DFT results

At the HSE06+D3 level, C8H10 [P2_1/c, no. 14] (under 4 GPa) shows a lattice constant a of 5.113 Å, a lattice constant b of 13.32 Å, a lattice constant c of 8.343 Å, a density of 1.387 g/cm³, a mean distance to the nearest neighbour of 1.100 Å and a shortest distance from H to its first shell of neighbours of 1.077 Å. In the lab, C8H10 (P21/c) shows a = 5.614, b = 14.97 Å (160 K, X-ray diffraction, on the paper's own axes). At the r2SCAN meta-GGA level, Ga4GeSb2Se [I-42m] shows a formation energy of -0.3 eV per atom. At the non-SCC DFTB+LJ (tight binding) level, C4H12Si [Pnma] (at 4 GPa) (remark: doubtful) shows a mean electron effective mass of 6.84 electron masses. At the GGA-PBEsol level, BaSr3Pb4Bi4S2 [Amm2, no. 38] shows a formation energy of -0.6 eV per atom. At the GLLB-SC level, SrSe [Pm-3m, no. 221] (keeping the BaSe lattice) shows a hole mass (harmonic mean over directions) of 0.508 m_e. At the GGA-PBEsol level, CoNi3 [I4/mmm] shows a density of states within about 0.2 eV of the Fermi level of 1.281 states/eV per atom, a mean Fermi velocity of 2.564 10⁵ m/s, a spin polarisation near the Fermi level of -74.57 %, a largest spin moment on one atom of 1.691 μB, a magnetocrystalline anisotropy (positive for an easy axis) of 0.034 meV/atom and a magnetocrystalline anisotropy per volume (positive for an easy axis) of 0.528 MJ/m³. In the lab, CoNi3 (alloy, Fm-3m) shows an ordered moment of 1.9 μB (for Co, neutron diffuse scattering). According to HSE06 hybrid DFT, CdHgSSe [R3m, no. 160] has a formation energy of -0.5 eV per atom. At the GGA-PBEsol level, YCrNi6 [P4/mmm, no. 123] shows a formation energy of -0.1 eV per atom. According to r2SCAN meta-GGA, Ga2B2As3Sb [P3m1, no. 156] (-1% (10-10) biaxial strain) has a density of states within about 0.2 eV of the Fermi level of 0.135 states/eV per atom, an energy relative to the unstrained cell of 2.118 meV/atom and a mean in-plane stress, positive in tension of -1.896 GPa. At the GGA-PBEsol level, Sr2MgAg4Ga3 [P-4m2] shows a reflectance at 589 nm of 73.90 %, a refractive index at 589 nm of 1.248, an extinction coefficient at 589 nm of 3.752, a refractive index at 193 nm of 0.842 and an extinction coefficient at 193 nm of 1.664. According to HSE06 hybrid DFT, SrAg6F8 [R-3, no. 148] has a calculated band gap of 2.4 eV. According to DFT-LDA, B2 TiRu [Pm-3m] has a volume of 14 Å³ per atom. Measurements on it find a volume of 14.42 Å³/atom (diffraction). At the rev-vdW-DF2 level, Sc2CF2 [R-3m, no. 166] (+2.25% shear deformation between [11-20] and [0001]) shows an energy relative to the unstrained cell of 0.224 meV/atom and a shear stress of 0.210 GPa. At the rVV10 level, C5FeO5 [C2/c, no. 15] (under 2 GPa) (remark: doubtful) shows a hole mass (harmonic mean over directions) of 5.194 m_e. At the MS0 level, Re3Se2Te4 [P3m1, no. 156] (remark: doubtful: it includes the strain energy of another functional's geometry) shows a formation energy of 0.2 eV per atom. According to r2SCAN meta-GGA, Sc2MnRh3 [Cmmm] has a density of states within about 0.2 eV of the Fermi level of 0.278 states/eV per atom, a spin polarisation near the Fermi level of 19.81 % and a largest spin moment on one atom of 3.981 μB. According to GGA-PBEsol, K2CdSiTe4 [I-42m, no. 121] (+2% (110) biaxial strain) has a volume of 33 Å³ per atom. According to r2SCAN meta-GGA, Ti3Co4Pt [R-3m, no. 166] has a density of states within about 0.2 eV of the Fermi level of 0.685 states/eV per atom, a shear modulus (Hill average) of 70.85 GPa, a Young's modulus (Hill average) of 191.6 GPa, an elastic constant C11 of 345.8 GPa, an elastic constant C12 of 178.5 GPa and an elastic constant C13 of 140.1 GPa. According to HSE06 hybrid DFT, SrLaAsSe [P21/m] has a volume of 30 Å³ per atom. At the RPA@r2SCAN level, ScRh5Sb [P4/mmm, no. 123] shows a formation energy of -0.4 eV per atom. At the MACE-MPA-0 (machine-learned potential) level, Ni8As2P [C2/m] shows a formation energy of -0.3 eV per atom. According to r2SCAN meta-GGA, SnTaMoS6 [P3m1, no. 156] (under 4.5 GPa) has a density of states within about 0.2 eV of the Fermi level of 0.311 states/eV per atom. At the rev-vdW-DF2 level, Ge2Ga2Te5 [P-3m1, no. 164] (+1% (0001) biaxial strain) shows a volume of 27 Å³ per atom. At the MACE-MPA-0 (machine-learned potential) level, Co3PtCu2 [Amm2] (remark: without LO-TO splitting) shows a highest zone-center phonon frequency of 230 cm⁻¹. According to mBJ, ScAl3N4 [R3m, no. 160] has a mean electron effective mass of 1.80 electron masses. According to GGA-PBEsol, W2GaC [R3m, no. 160] (keeping the Nb2GaC lattice) has a density of states within about 0.2 eV of the Fermi level of 0.651 states/eV per atom, a mean Fermi velocity of 4.732 10⁵ m/s, a shear modulus (Hill average) of 76.59 GPa, a Young's modulus (Hill average) of 194.3 GPa, an elastic constant C11 of 241.3 GPa and an elastic constant C12 of 74.44 GPa. According to GGA-PBEsol, Ti6Bi2O [C2/m, no. 12] (remark: without LO-TO splitting) has a highest zone-center phonon frequency of 491 cm⁻¹. At the GGA-PBEsol level, Eu4Sb2O [I4/mmm, no. 139] shows a volume of 27 Å³ per atom. At the HSE06 hybrid DFT level, YAuPb [P6_3/mmc, no. 194] (remark: without LO-TO splitting) shows a highest zone-center phonon frequency of 176 cm⁻¹. According to GGA-PBEsol, Mo4AgGeC2 [P-6m2, no. 187] has an elastic constant C33 of 309.5 GPa, an elastic constant C44 of 74.58 GPa, a Poisson's ratio (Hill average) of 0.325, a longitudinal speed of sound in a polycrystal of 5.953 km/s, a transverse speed of sound in a polycrystal of 3.030 km/s and an elastic Debye temperature of 425.7 K. At the r2SCAN meta-GGA level, CaNiAl4Ge2 [R-3m, no. 166] shows a density of states within about 0.2 eV of the Fermi level of 0.357 states/eV per atom. According to r2SCAN meta-GGA, PdCo2PtGe2 [P3m1, no. 156] has an elastic constant C33 of 132.6 GPa, an elastic constant C44 of 48.50 GPa, a Poisson's ratio (Hill average) of 0.382, a longitudinal speed of sound in a polycrystal of 4.295 km/s, a transverse speed of sound in a polycrystal of 1.876 km/s and an elastic Debye temperature of 264.1 K.